| Crystal | Symmetry | Case | observed | Theory | V/N [A^3/atom] |
|---|---|---|---|---|---|
| RbGdSeS | P2/m, monoclinic | - | - | r2SCAN0 | 29.7 |
| Al3Y3AgCuIn | P-6, hexagonal | - | - | PET-MAD-S 1.6 (machine-learned potential) | 21.2 |
| IrRh2Pt12 | I4/m, tetragonal | - | - | OFR2 | 14.8 |
| MnCu2Pt2Pd4 | Imm2 | - | - | PET-OMat-S (machine-learned potential) | 14.5 |
| thiourea (CH4N2S) | Pnma, orthorhombic | - | volume 11.27 Å³/atom (diffraction) | r2SCAN+D3(BJ) | 10.4 |
| HfSiO4 | Cmmm | -1.2% biaxial strain in the (010) plane | unstrained HfSiO4 (I41/amd): volume 10.73 Å³/atom (diffraction) | MACE-MPA-0 (machine-learned potential) | 10.0 |
| Mo2ReS4Se2 | Cm, monoclinic | - | - | rev-vdW-DF2 | 18.6 |
| SrCaIn2Al2Te8 | P422, tetragonal | - | - | PET-MAD-S 1.6 (machine-learned potential) | 34.6 |